DFT results

PBE0 run on matlockite (lead chlorofluoride) (space group No. 129) finished: volume = 20.6 Å³ per atom [expt.: volume = 20.31 Å³/atom (diffraction)]
r²SCAN run on Mn5As3 (space group No. 193) finished: volume = 16.4 Å³ per atom
r²SCAN+rVV10 run on K2ReBr6 (potassium hexabromorhenate) (space group No. 87) finished: volume = 30.3 Å³ per atom [expt.: K2ReBr6 (Fm-3m): volume = 31.65 Å³/atom (diffraction)]
r²SCAN run on Na2MgAlF7 weberite finished: volume = 11.6 Å³ per atom [expt.: volume = 11.67 Å³/atom (133 K, diffraction)]
r²SCAN+U run on Co3Fe2TiO8 (space group No. 166) finished: volume = 10.6 Å³ per atom
PBE run on Be2N (space group Fm-3m) finished: volume = 7.2 Å³ per atom
r²SCAN+rVV10 run on RbSnBr3 (rubidium tin bromide) (space group No. 33) finished: volume = 35.9 Å³ per atom
r²SCAN+rVV10 run on Rb3AlSb2 (space group No. 72) finished: volume = 40.3 Å³ per atom
r²SCAN+rVV10 run on rhombohedral bismuth triiodide finished: volume = 42.9 Å³ per atom [expt.: volume = 42.23 Å³/atom (diffraction)]
r²SCAN run on ScNbB3 (space group No. 63) finished: volume = 10.5 Å³ per atom
r²SCAN+U run on NiHfCl6 (space group No. 148) finished: volume = 22.9 Å³ per atom
r²SCAN run on LiY3Zn2Bi4 (space group No. 194) finished: volume = 27.1 Å³ per atom